DFT results

We ran PBEsol on ordered Ta0.5Nb0.5Cr2 (P63mc) and found that its V/N is 13 Å^3/atom. We ran SevenNet-l3i5 (machine-learned potential) on ordered Mg0.2Cd0.4Zn0.4Te (Imm2) and found that its V/N is 33 Å^3/atom. When chalcopyrite CuGaTe2 (I-42d) is calculated with PET-OMAD-S (machine-learned potential), the V/N is 27 Å^3/atom. We ran PET-OMat-S (machine-learned potential) on Rb4Au7Sn2 (R-3m) and found that its V/N is 32 Å^3/atom. Experimentally, it has a volume of 29.88 Å³/atom (diffraction). We ran LDA on Mn2FeNi (P4/mmm) and found that its V/N is 11 Å^3/atom. When WMoSe4 (P-6m2) is calculated with MACE-MPA-0+D3(BJ) (machine-learned potential), the V/N is 20 Å^3/atom. We ran Tersoff (force field) on CSi2 (P-3m1) and found that its V/N is 13 Å^3/atom. When B4P3N (P63mc) is calculated with SevenNet-l3i5 (machine-learned potential), the V/N is 10 Å^3/atom.